DFT results

According to GGA-PBE, SrPbSn2O6 (I-42m, no. 121) (-2% [001] uniaxial strain) has a ΔE vs. the undeformed cell of 3.597 meV atom⁻¹ and a uniaxial stress (tension positive) of -4.202 GPa.

At the GGA-PBE level, orthorhombic nickel germanide (Pnma, no. 62) (-0.8% [100] uniaxial strain) shows an average DOS within approximately ±0.2 eV of the Fermi level of 0.328 states/eV per atom, a ΔE vs. the undeformed cell of 0.453 meV atom⁻¹ and a uniaxial stress (tension positive) of -1.160 GPa.

According to GGA-PBEsol, Ta2W2Mo3 (C2/m, no. 12) (under biaxial strain of -2.4% in the (001) plane) has an atomic volume of 15.7 Å³/atom.

At the DFT-LDA level, Sr2AsH (P4/mmm, no. 123) (under biaxial strain of -2% in the (001) plane) shows a ΔE vs. the undeformed cell of 7.489 meV atom⁻¹ and an average in-plane stress (tensile positive) of -2.517 GPa.

According to PBE+rVV10L, YFeNi4C8 (F-43m) (on the lattice of YFeNi4O8) has an average DOS within approximately ±0.4 eV of the Fermi level of 0.461 states/eV per atom.

At the GGA-PBE level, Sc5InN6 (Cmmm, no. 65) (under biaxial strain of +0.75% in the (100) plane) (remark: doubtful) shows a direction-averaged hole mass mh (harmonic mean) of 0.338 m0.

At the BLYP level, cubic potassium tantalate shows an atomic volume of 13.4 Å³/atom. When KTaO3 (Pm-3m) is measured, the volume is 12.69 Å³/atom (298 K, diffraction).

According to rigid-ion Morse (force field), ordered Ge0.75Si0.25O2 (C2/m, no. 12) (-1.6% [001] uniaxial strain) has a ΔE vs. the undeformed cell of 2.573 meV atom⁻¹ and a uniaxial stress (tension positive) of -5.651 GPa.

At the r²SCAN level, Na3Hg (Fm-3m, no. 225) shows a lowest zone-center optical phonon frequency (negative if imaginary) of 63.26 cm-1.

According to CHGNet 0.3.0 (machine-learned potential), Na6GeS (P-6m2, no. 187) (external pressure of 4 GPa) has an atomic volume of 22.0 Å³/atom.

At the DFT-LDA level, LiAuGa2 (Fm-3m, no. 225) shows an elastic stiffness coefficient c44 of 41.85 GPa and a ν_VRH of 0.421.

According to HSE06@PBE, cubic zinc sulfide has a computed bandgap of 3.16 eV. When ZnS (F-43m) is measured, the band gap is 3.6 eV (β, 0 K).

According to SevenNet-l3i5 (machine-learned potential), Cs3BrI2 (I4/mmm, no. 139) (under biaxial strain of -2.25% in the (001) plane) has a ΔE vs. the undeformed cell of 4.019 meV atom⁻¹ and an average in-plane stress (tensile positive) of -0.535 GPa.

According to GW (G₀W₀@PBE), Hf2SSe3 (P3m1) (-1% biaxial strain in the (0001) plane) has a computed bandgap of 0.77 eV. In experiments on unstrained Hf2SSe3 (alloy, P-3m1), the band gap is 1.35 eV (300 K, optical absorption edge).

At the PBE+D3 level, ordered In0.5Al0.5P (P3m1, no. 156) shows a computed lowest direct bandgap of 1.644 eV. Measurements on In0.5Al0.5P (alloy, F-43m) find a smallest direct gap of 2.69 eV (film, 5 K).

According to GGA-PBE, Ga4P3Bi (P-4m2, no. 115) has a calculated density of 5.122 g/cm3, an average nearest-neighbour interatomic distance of 2.453 angstrom, an a-axis lattice constant of 4.039 angstrom, a c-axis lattice parameter of 11.54 angstrom and a ⟨dNN⟩ (P site, 4-fold coordination) of 2.421 angstrom.